ZrTi₂MoGe₂ in P4mm, tetragonal by PBEsol => formation energy from the elements -0.5 eV per atom
In₄P₃Sb in Pmm2, orthorhombic by PET-OMat-S (machine-learned potential) => formation energy from the elements -0.2 eV per atom
LaZrB₄ in P6/mmm, hexagonal by LAK => density of states within about 0.2 eV of the Fermi energy 0.267 states/eV per atom
MgCeSn in I4/mmm, tetragonal, (100)-plane biaxial strain: +1% by LDA => net spin moment 0.3 μ_B/atom
FeAs2 in I4/mcm by TM => V/N 14 Å^3/atom; vs measured: FeAs2 (Pnnm): volume = 15.24 Å³/atom (diffraction)
scandium arsenate in I4₁/a, tetragonal by r2SCANh => calculated VBM–CBM gap 5.4 eV
chalcostibite copper antimony disulfide, uniaxial [100] strain of +3% by r2SCAN+rVV10 => V/N 21 Å^3/atom; vs measured: unstrained CuSbS2 (Pnma): volume = 20.70 Å³/atom (diffraction)
TaNO in C2/m by DD-r2SCANH => calculated VBM–CBM gap 3.7 eV; vs measured: optical gap = 2.15 eV (roughly, at an unstated temperature)
BaSnS2 in Pm by r²SCAN => calculated lowest direct band-gap energy E_dir 1.054 eV; vs measured: BaSnS2 (monoclinic, P21/c): band gap = 2.4 eV
Rh2ZnIn in P4/mmm, on the lattice of Rh2ZnAl by PET-MAD-S 1.6 (machine-learned potential) => min. optical phonon freq. at Γ (imag. as negative) 167.8 cm⁻¹
MgTaRh₂ in I4/mmm, tetragonal by PBEsol => V/N 15 Å^3/atom
nickel trialuminide in Pmmm, orthorhombic by optB88-vdW (remark: doubtful) => average v_F 7.179 10⁵ m/s
LaY₂Cu₃O₆ in C2/m, monoclinic by r²SCAN => V/N 16 Å^3/atom
SrTlB₂O₆ in R3̄, rhombohedral by HSE06 => density of states within about 0.2 eV of the Fermi energy 0.404 states/eV per atom
Y₃PSe₂ in P3̄m1, trigonal, in the Y₃PS₂ lattice by PBEsol => phonon-limited basal-plane resistivity at 300 K 16.34 micro-ohm cm, phonon-limited electrical resistivity ρ_c at 300 K 15.10 micro-ohm cm, electron-phonon coupling parameter 0.374, mean free path of electrons at 300 K 8.207 nm
Ta2VMo in Fm-3m by MACE-MPA-0 (machine-learned potential) => V/N 16 Å^3/atom